DFT results

| formula | symmetry | system | functional | remark | result | expt. |
|---|---|---|---|---|---|---|
| AlMo3W3Ta | R3 | - | DFT (PBEsol) | - | density of states within about 0.2 eV of the Fermi energy 0.762 states/eV per atom; modulus of rigidity (Hill average) 106.2 GPa; modulus of elasticity (Hill average) 280.1 GPa; single-crystal elastic constant C11 391.5 GPa; single-crystal elastic constant C12 174.5 GPa; single-crystal elastic constant C13 207.1 GPa | - |
| SnNbBa2O6 | P4/mmm | - | DFT (PBEsol) | - | density of states within about 0.2 eV of the Fermi energy 0.308 states/eV per atom; modulus of rigidity (Hill average) 81.71 GPa; modulus of elasticity (Hill average) 197.6 GPa; single-crystal elastic constant C11 241.1 GPa; single-crystal elastic constant C12 41.12 GPa; single-crystal elastic constant C13 55.95 GPa | - |
| ZnIr2Ti | P4/mmm | - | optB88-vdW | - | density of states within about 0.2 eV of the Fermi energy 0.135 states/eV per atom | - |
| MgY2Cu | P4/mmm | on the lattice of MgY2Ag | DFT-LDA | - | density of states within about 0.2 eV of the Fermi energy 1.112 states/eV per atom; average Fermi velocity 2.519 10⁵ m/s | - |
| L12 Ir3Nb | - | +3% uniaxial deformation along [110] | r2SCAN meta-GGA | - | density of states within about 0.2 eV of the Fermi energy 0.365 states/eV per atom; average Fermi velocity 6.370 10⁵ m/s; energy difference ΔE with respect to the unstrained lattice 21.35 meV per atom; uniaxial stress (tension positive) 14.70 GPa | - |
| full-Heusler FeCo2Si | - | - | r2SCAN meta-GGA | - | density of states within about 0.2 eV of the Fermi energy 0.180 states/eV per atom; average Fermi velocity 8.861 10⁵ m/s; spin polarization near the Fermi level 58.03 %; largest local spin magnetic moment μ_spin 3.131 μ_B | ordered moment = 2.6 μB (L2_1 full Heusler, for Fe, 300 K, XMCD at L2) |
| Sn2Si3C3 | Pm | (100) plane strained biaxially by +1% | DFT (PBEsol) | - | density of states within about 0.2 eV of the Fermi energy 0.193 states/eV per atom; energy difference ΔE with respect to the unstrained lattice 1.893 meV per atom; average in-plane stress (tensile positive) 1.976 GPa | - |
| AuPtRuV | Pmmm | (100) plane strained biaxially by +3% | r2SCAN meta-GGA | doubtful | density of states within about 0.2 eV of the Fermi energy 0.736 states/eV per atom; average Fermi velocity 3.147 10⁵ m/s; spin polarization near the Fermi level 77.37 %; largest local spin magnetic moment μ_spin 1.708 μ_B; energy difference ΔE with respect to the unstrained lattice 20.17 meV per atom; average in-plane stress (tensile positive) 6.698 GPa | - |